DFT results

crystal & symmetry & case & experimental value & functional & remark & result \\
\hline
tetragonal InAl3As4 & No. 121 & - & - & DFT-PBEsol & - & highest Gamma-point phonon wavenumber of the calculated cell 366.0 cm^-1 \\
rock salt AgCl & No. 225 & (110) surface, slab thickness = 3.8 Å & AgCl (Fm-3m): ionisation energy = 6 eV (photoemission threshold) & r2SCAN+rVV10 & - & ionisation energy 6.3 eV \\
Cd2SSe & P3m1 & (11-20) surface, 8.6 Å film & - & PBE+D3(BJ) & - & calculated minimum direct band gap 1.684 eV \\
boron subarsenide (B6As) & - & (0001) surface, slab thickness = 7.9 Å & - & DFT-HSE06 & - & E_vac − E_CBM 3.8 eV \\
orthorhombic TiSi & No. 62 & zinc-on-silicon substitution, biaxial ε_∥ = +2.4% on (100), 12.5% Zn & - & DFT-PBE & - & cell parameter a 6.449 Å; cell length b 3.738 Å; unit-cell parameter c 5.131 Å; average distance from the dopant site to its 9 nearest neighbors 2.648 Å; relative change in mean atomic volume 0.775 % \\
hexagonal GaVC2 & No. 186 & (11-20) surface, slab thickness = 4.9 Å & - & WC & doubtful: it includes the strain energy of another functional's geometry & surface energy 2.1 J/m² \\
tetragonal Fe3Co2Al & No. 123 & neutral carbon in an interstitial position, supercell size: 24 atoms & - & DFT-PBEsol & - & DOS within ~0.4 eV of E_F 0.849 states/eV per atom; spin polarization near E_F -51.90 %; net magnetic moment of the simulation cell (spin only) 38.42 μ_B \\
monoclinic ZnWO4 & No. 15 & isolated sheet, thickness of 3 layers & - & rVV10 & - & ionisation energy 7.7 eV \\
La2LiAg3 & R-3m & - & - & PET-OMAD-S (machine-learned potential) & - & incompressibility 54 GPa \\
CdZnGe2O6 & R3 & neutral Cd interstitial, 40-atom cell, from the pure elements & - & DFT-PBEsol & - & formation energy 4.2 eV \\
TiCl3 & - & lead-on-titanium substitution in a sheet, 1 of 8 replaced & - & DFT-PBE & - & net magnetic moment of the simulation cell (spin only) 6 μ_B; highest spin magnetic moment among all atomic sites 0.814 μ_B \\
α-Ga4GeO8 & - & tin-on-gallium substitution (6-fold site), 1 of 8 replaced & - & DFT-r2SCAN & - & cell parameter a 12.51 Å; cell length b 3.059 Å; unit-cell parameter c 9.548 Å; average distance from the dopant site to its 6 nearest neighbors 2.087 Å; relative change in mean atomic volume 5.149 % \\
rhombohedral ScAlO3 & No. 148 & - & ScAlO3 (GdFeO3-type perovskite, Pnma): bulk modulus = 218 GPa (isothermal, from high-pressure compression) & rigid-ion Morse (force field) & - & incompressibility 238 GPa \\
hexagonal NbSeTe & No. 186 & isolated sheet, 1 monolayer & - & PBE+D3(BJ) & - & mean nearest-neighbour distance 2.660 Å; distance between the outermost atomic planes 3.516 Å; cell parameter a 3.533 Å \\
orthorhombic SnGeSi4 & No. 44 & (010) surface, 8.0 Å film with H-terminated surfaces & - & DFT (LDA) & - & E_vac − E_CBM 3.5 eV \\
HfSn2S5Se & P3m1 & - & - & DFT-PBE & - & calculated largest energy gap near the Fermi level 0.723 eV; calculated energy gap between occupied and unoccupied states 0.723 eV \\
L12 Ni3Mn & No. 221 & (111) surface, slab thickness = 6.1 Å & - & DFT-PBEsol & - & magnetization M 1.3 μ_B/atom \\
monoclinic YTaO4 & No. 4 & lanthanum-on-yttrium substitution, 1 of 4 replaced & undoped YTaO4 (phase not stated): optical gap = 5.1 eV (absorbance spectrum) & DFT-PBE & - & calculated largest energy gap near the Fermi level 3.045 eV; calculated energy gap between occupied and unoccupied states 3.045 eV \\
trigonal SnGeSi & No. 156 & (11-20) surface, 8.3 Å film with H-terminated surfaces & - & optB86b-vdW & - & ionisation energy 4.7 eV \\
orthorhombic Ni2GeSi & No. 31 & (100) surface, slab thickness = 5.1 Å & - & AM05 & - & E_vac − E_F 4.3 eV \\
KO3Cl & - & thin (010)-oriented layer, with a thickness of about 11 Å & - & DFT-r2SCAN & - & E_vac − E_CBM 1.4 eV \\
hexagonal WMo3Se8 & No. 187 & neutral tungsten antisite on the molybdenum site (site 1 of 2), supercell size: 48 atoms, reference: pure elements & - & r2SCAN+D3(BJ) & - & formation energy 0.4 eV \\
1T-TaS2 & P-3m1 & sheet, 1 layer & TaS2 (P-3m1): work function = 5.2 eV & PBE+D3(BJ) & - & E_vac − E_F 5.0 eV \\
triclinic GaAlO3 & No. 1 & neutral gallium antisite on the aluminum site (6-fold site), supercell size: 30 atoms & GaAlO3 (alloy, R-3c): band gap = 6.45 eV (film, XPS energy-loss onset) & HSE06@PBE & - & calculated largest energy gap near the Fermi level 4.670 eV; calculated energy gap between occupied and unoccupied states 4.670 eV \\